[r²SCAN] scandium oxyorthosilicate in No. 36: lowest Γ-point phonon frequency excluding acoustic modes (imaginary reported as negative) = 134.1 cm⁻¹
[HSE06] TaVNi6 in No. 65, +3% uniaxial strain along [100]: lowest Γ-point phonon frequency excluding acoustic modes (imaginary reported as negative) = 108.8 cm⁻¹
[PBEsol] ordered K2Sn0.5Ge0.5SeTe in No. 6 (remark: without LO-TO splitting): highest Γ-point phonon frequency = 247 cm⁻¹
[r²SCAN] Rb2AuCuSe2 in No. 12, -1% uniaxial strain along [001]: energy relative to the unstrained structure = 0.449 meV/atom, uniaxial stress (+ tensile, − compressive) = -0.426 GPa
[r²SCAN] alpha-Ti in P63/mmc: cell volume per atom = 17 Å3/atom [lab value: volume 17.66 Å³/atom (diffraction)]
[r²SCAN] ordered Cd0.25Zn0.75S in No. 38, +0.8% biaxial strain in the (001) plane: cell volume per atom = 21 Å3/atom
[LDA] Ti2VMoC4 in No. 160: density of states within about 0.2 eV of the Fermi energy = 0.465 states/eV per atom
[HSE06] NaLiTa2S4 in P-3m1, -0.5% biaxial strain in the (0001) plane (remark: without LO-TO splitting): highest Γ-point phonon frequency = 436 cm⁻¹
[r2SCAN+D3(BJ)-ATM] CaCdHf2O6 in No. 44: me* = 0.47 m_0
[HSE06] Mg3WAs3 in No. 63: computed energy band gap = 0.0 eV
[PET-OMat-S+D3(BJ) (machine-learned potential)] Mg6SSe5 in No. 12: Hill-averaged shear modulus GH = 47.89 GPa, aggregate Young's modulus Y (VRH) = 116.3 GPa, νH = 0.214, isotropic aggregate VP = 5.685 km/s, transverse acoustic velocity vT in polycrystalline form = 3.429 km/s, Debye temperature from elastic constants = 419.6 K
[HSE06] Mg2AuAg in No. 119 (remark: doubtful: it includes the strain energy of another functional's geometry): formation energy = -0.4 eV atom⁻¹
[HSE06] SrLiCu2 in No. 166 (remark: doubtful: it includes the strain energy of another functional's geometry): formation energy = 0.0 eV atom⁻¹
[SOGGA] BaAg2Br8 in No. 97: computed energy band gap = 0.0 eV
[r2SCAN+D3(BJ)] Be2Ge2PBiAs2 in No. 5: formation energy = -0.1 eV atom⁻¹
[PBEsol] Zr4Ta4Ag3Au in I4mm: bulk modulus K = 150 GPa